Simulation summary

With HSE06, we obtain for the Sn(Sc) defect in rhombohedral ScCuO2 (1 out of 13) a calculated max. energy gap near E_F of 1.843 eV, a calculated occupied-unoccupied gap of 1.033 eV, a total spin moment m_s of the cell of 1 μB and a largest atomic spin magnetic moment of 0.356 μB. In experiments on undoped ScCuO2 (3-layer polytype, R-3m), the optical gap is 3.88 eV (powder, UV-vis absorption spectra).

Calculations on Br substituting for S in Mg4STe3 [Pmn21] (1 in 4) with vdW-DF-cx yield a calculated max. energy gap near E_F of 2.450 eV and a calculated occupied-unoccupied gap of 0.000 eV.